First-principles data

- SnSe, sheet, +2.25% biaxial strain in its plane: PBE (remark: without LO-TO splitting) highest-frequency Γ mode without LO–TO splitting 198 cm-1
- germanium nitride (P31c), (0001) in-plane biaxial strain of -2.4%, no out-of-plane cell relaxation: PBEsol (remark: without LO-TO splitting) highest-frequency Γ mode without LO–TO splitting 920 cm-1 [experimental value: unstrained Ge3N4 (Fd-3m): highest zone-centre phonon 856 cm⁻¹ (powder, Raman spectroscopy)]